crystal, space group, system, theory, remark, result, experimental value
Hf3TiSe8, Pmm2, -, r2SCAN+D3(BJ), doubtful: it relaxed to a cell whose proportions differ from the given one's by over 8%, hole conductivity effective mass (directional harmonic mean) 0.302 m_0, -
Sr₂PbTi₃O₉, #123, "+1% equibiaxial strain in (001), other strain components zero", GGA-PBE, -, E_strained − E_unstrained 2.704 meV atom⁻¹; avg. in-plane stress (+ = tension) 3.822 GPa, -
TiCoCu2, P4mm, +1% biaxial strain in the (001) plane, GGA-PBE, -, mean atomic volume 12.8 Å^3/atom, -
Ba₂TiSnO₆, #225, -, HSE, -, calculated bandgap energy 4.59 eV, -
WGe2SiO8, Cmm2, -, GGA-PBE, -, electronic DOS in a window of about ±0.4 eV centered on the Fermi energy 0.235 states/eV per atom, -
orthorhombic NiGe, -, uniaxial [100] strain of -0.8%, PET-MAD-S 1.6 (machine-learned potential), -, mean atomic volume 13.3 Å^3/atom, unstrained NiGe (Pnma): volume 13.40 Å³/atom (diffraction)
MnTe, #194, under 2 GPa, GGA-PBEsol, -, Fermi velocity averaged over the Fermi surface 3.013 10⁵ m/s; largest single-site spin moment (m_max) 3.561 Bohr magnetons, "MnTe (hexagonal NiAs type, P63/mmc) at ambient pressure: ordered moment 4.8 μB (for Mn, neutron diffraction)"
ordered NaIn₀.₅Al₀.₅, #216, -, PBEsol+D3(BJ), -, formation enthalpy -0.04 eV/atom, -
Cs₂AgYI₆, #225, -, GGA-PBEsol, -, mean atomic volume 41.9 Å^3/atom, -
Zr₆TiN₇, #166, "+1.5% equibiaxial strain in (0001), other strain components zero", LDA, -, average nearest-neighbour interatomic distance 2.258 angstrom; shortest N–neighbor distance in the first coordination shell 2.192 angstrom; d_max from N to its first coordination shell 2.285 angstrom, -
ZrSnTe₄, #156, -1.6% equibiaxial strain in (0001), PBE+D3(BJ), -, mean atomic volume 29.7 Å^3/atom, -
PbSrZr₂O₆, #65, -, GGA-PBEsol, -, formation enthalpy -2.98 eV/atom, -
Pb₂SnTiO₆, #99, -, LDA+U, -, hole conductivity effective mass (directional harmonic mean) 0.668 m_0, -
HfVO₄, #4, -, r²SCAN, -, largest single-site spin moment (m_max) 1.043 Bohr magnetons, -
MnAs, P63/mmc, -, GGA-PBE, -, magnetic moment per atom 1.26 μB per atom, "saturation moment per atom 1.7 μB (hexagonal NiAs-type, single crystal, 0 K, magnetization)"
Ga₂AlN₃, #156, -, GGA-PBEsol, -, electron effective mass m* 0.22 m_0, -
Ca2RuO4, Cmce, -2% biaxial strain in the (001) plane, GGA-PBEsol, doubtful, E_strained − E_unstrained 7.421 meV atom⁻¹; avg. in-plane stress (+ = tension) -4.660 GPa, -
TaCo₃, #166, uniaxial [0001] strain of +4.5%, MS2, -, electronic DOS in a window of about ±0.4 eV centered on the Fermi energy 0.765 states/eV per atom, -
ordered Sn₀.₆₂₅Ge₀.₃₇₅O, #44, +1.5% equibiaxial strain in (001), r2SCAN+rVV10, -, electron effective mass m* 0.26 m_0, -
SnSi7C8, P3m1, -0.8% biaxial strain in the (0001) plane, PET-OMAD-S (machine-learned potential), -, E_strained − E_unstrained 2.306 meV atom⁻¹; avg. in-plane stress (+ = tension) -4.185 GPa, -
PtCu₅Al₆, #47, -, GGA-PBE, -, mean atomic volume 13.7 Å^3/atom, -
Sr2CdTeO6, C2/m, -, GGA-PBEsol, -, electron effective mass m* 0.38 m_0, -
NiP, #194, -, AM05, without LO-TO splitting, highest-frequency Γ mode without LO–TO splitting 355 cm-1, -
AuNiSn₂, #164, lattice parameters set to PdNiSn₂ values, GGA-PBE, -, average nearest-neighbour interatomic distance 2.618 angstrom; average Au-site bond length (8 nearest neighbors) 2.772 angstrom, -
ScBN₂, #156, -, MACE-MPA-0 (machine-learned potential), -, formation enthalpy -0.81 eV/atom, -
WMoCo6, P-6m2, -2% uniaxial strain along [11-20], EAM (force field), -, E_strained − E_unstrained -29.04 meV atom⁻¹; longitudinal stress in uniaxial tension (+) or compression (−) 7.487 GPa, -
GeSe, -, "nanosheet, strained -0.8% along both in-plane axes", HSE06@PBE, -, electron affinity 3.08 eV, -
TaCrMoC₃, #156, -2% equibiaxial strain in (0001), GGA-PBE, -, lattice parameter a 3.031 angstrom; c-axis lattice parameter 7.482 angstrom; D_calc 10.18 g cm⁻³; average nearest-neighbour interatomic distance 2.130 angstrom; shortest Mo–neighbor distance in the first coordination shell 2.171 angstrom; d_max from Mo to its first coordination shell 2.176 angstrom, -
WMoSSe3, P3m1, -0.75% biaxial strain in the (0001) plane, PBE+D3(BJ), -, mean atomic volume 18.9 Å^3/atom, -
CoNiSi₂, #31, +1% equibiaxial strain in (100), LDA, -, electronic DOS in a window of about ±0.2 eV centered on the Fermi energy 0.370 states/eV per atom, -
WS₃, #221, -, r²SCAN, -, electronic DOS in a window of about ±0.2 eV centered on the Fermi energy 0.604 states/eV per atom; Fermi velocity averaged over the Fermi surface 5.418 10⁵ m/s; G_Hill 46.45 GPa; VRH Young's modulus 121.1 GPa; C11 229.2 GPa; C12 39.48 GPa, -
SnHfSe₄, #65, -, GGA-PBEsol, -, electronic DOS in a window of about ±0.2 eV centered on the Fermi energy 0.183 states/eV per atom, -